Calculated properties

Q: What does AM05 give for BaMg3La2 (P4/mmm) (-4.5% uniaxial strain along [110])?
A: The volume per atom is 32.0 A^3/atom.

Q: What does BEEF-vdW give for MgRb2O2 (Ibam) (remark: without LO-TO splitting)?
A: The highest-frequency Γ mode without LO–TO splitting is 506 cm⁻¹.

Q: What does HSE06 give for Cd2MgSe2Te (P3m1)?
A: The calculated band gap is 1.64 eV.

Task: estimate the HSE06+D3(BJ) result for ordered ZrS0.5Se0.5Te (P3m1) (1.5 GPa).
Answer: density of states N(E) averaged over approximately EF ± 0.2 eV 0.138 states/eV per atom

Task: estimate the PET-MAD-S 1.6 (machine-learned potential) result for Ti2GaP (R-3m).
Answer: volume per atom 16.2 A^3/atom

Q: What does PET-OMat-S (machine-learned potential) give for GeSiC (P3m1)?
A: The volume per atom is 14.3 A^3/atom.

Q: What does r2SCAN+rVV10 give for lanthanum yttrium oxide (LaYO3) (P2_1/m)?
A: The volume per atom is 18.5 A^3/atom.

Task: estimate the r2SCAN result for WAl2O6 (P-31m) (ε_biax = -3.6% in the (0001) plane, all other strains zero).
Answer: lowest Γ-point phonon frequency excluding acoustic modes (imaginary reported as negative) 285.6 cm⁻¹, ε∞ (isotropic average) 4.751, n_avg (long-wavelength limit, mean over directions) 2.180 and extraordinary minus ordinary refractive index 0.162

Task: estimate the PBEsol result for CrV3Ti2 (R-3m).
Answer: calculated band gap 0.00 eV

Task: estimate the PET-OMat-S (machine-learned potential) result for AlKSe2 (R-3m).
Answer: volume per atom 24.5 A^3/atom

Q: What does PBEsol give for Zn3Pd6Mo2Cr (Cmmm) (remark: not the ground state)?
A: The density of states N(E) averaged over approximately EF ± 0.4 eV is 0.600 states/eV per atom, the spin polarisation in the vicinity of the Fermi level is 24.89 %, the shear modulus (VRH average) is 85.93 GPa, the isotropic Young's modulus in the Voigt–Reuss–Hill (VRH) scheme is 223.1 GPa, the largest single-site spin moment (m_max) is 2.784 μ_B and the Poisson's ratio (Hill) is 0.298.

Task: estimate the PBEsol result for YNbO4 (P21/c).
Answer: ΔEf -3.15 eV/atom

Q: What does r2SCAN give for Pb2SrS3 (Immm) (on the lattice of Ba2SrS3)?
A: The lowest Γ-point phonon frequency excluding acoustic modes (imaginary reported as negative) is -96.76 cm⁻¹.

Q: What does PBEsol give for GaMg2AgO4 (I-42m)?
A: The calculated minimum vertical band gap is 1.270 eV.

Q: What does LDA give for AlAuHf (F-43m) (+1% equibiaxial strain in (001))?
A: The E_strained − E_unstrained is 2.526 meV/atom and the average in-plane stress (σxx + σyy)/2 (tensile > 0) is 2.066 GPa.

Task: estimate the PBEsol result for InGaAlN3 (P3m1) (at 10 GPa).
Answer: volume per atom 11.7 A^3/atom

Q: What does r2SCAN+SOC give for Cs2PdH6 (Fm-3m) (at 3 GPa)?
A: The calculated band gap is 3.51 eV.

Q: What does HSE06+D3(BJ) give for ordered NbS1.5Se0.5 (Pm)?
A: The ΔEf is -1.20 eV/atom.

Task: estimate the PBEsol result for Mg4IrAuIn2 (P-6m2).
Answer: lowest Γ-point phonon frequency excluding acoustic modes (imaginary reported as negative) 29.92 cm⁻¹

Q: What does HSE06 give for Cs2KRbSe2 (P-4m2)?
A: The calculated minimum vertical band gap is 2.646 eV.

Task: estimate the HISS result for HgBeZn2S2Se2 (P2).
Answer: directionally averaged hole effective mass (harmonic mean) 0.365 m_0, shear modulus (VRH average) 33.38 GPa, isotropic Young's modulus in the Voigt–Reuss–Hill (VRH) scheme 87.09 GPa, max. Γ phonon freq. (computed cell) 472.4 cm⁻¹, ΔH_mix relative to HgZn3S2Se2 (Cmm2) and HgBe3S2Se2 (Cmm2) 1.831 meV/atom and Poisson's ratio (Hill) 0.305

Task: estimate the B3PW91 result for B20 RuGe (P213) (+2.25% biaxial strain in the (111) plane) (remark: doubtful).
Answer: calculated minimum vertical band gap 1.053 eV
In experiments on unstrained RuGe (B20 cubic, P213), the band gap is 0.15 eV (ceramic, electrical resistivity).

Task: estimate the LDA result for ordered GaTe0.5S0.5 (R3m).
Answer: volume per atom 20.9 A^3/atom

Q: What does vdW-DF2 give for CuCsFr3Br3 (Amm2)?
A: The ΔEf is -1.50 eV/atom.

Q: What does PBEsol give for CdLiKS2 (P3m1)?
A: The directionally averaged hole effective mass (harmonic mean) is 0.640 m_0, the shear modulus (VRH average) is 20.78 GPa, the isotropic Young's modulus in the Voigt–Reuss–Hill (VRH) scheme is 52.38 GPa, the c11 is 67.95 GPa and the c12 is 25.80 GPa.

Q: What does PBEsol give for TiSi3C4 (R3m)?
A: The volume per atom is 11.0 A^3/atom.

Q: What does mBEEF give for Cs4RbCuO2Te (P4/mmm)?
A: The ΔEf is -1.19 eV/atom.

Q: What does BEEF-vdW give for L12 Rh3Ti (+1.5% uniaxial strain parallel to [111])?
A: The density of states N(E) averaged over approximately EF ± 0.2 eV is 0.982 states/eV per atom, the average electron speed at the Fermi level is 3.866 10⁵ m/s, the E_strained − E_unstrained is 3.590 meV/atom and the σ_uniaxial (tensile > 0) is 5.650 GPa.

Task: estimate the HSE06 result for CuAuLu2Ge2 (P3m1).
Answer: density of states N(E) averaged over approximately EF ± 0.2 eV 0.097 states/eV per atom

Task: estimate the r2SCAN result for CuSrGe (I4_1md).
Answer: volume per atom 22.9 A^3/atom

Q: What does GAM give for Tl2SnTe (I-42d)?
A: The lowest Γ-point phonon frequency excluding acoustic modes (imaginary reported as negative) is 16.51 cm⁻¹.

Task: estimate the optB88-vdW result for Cu2PbSrO2Te2 (P3m1).
Answer: ΔEf -1.05 eV/atom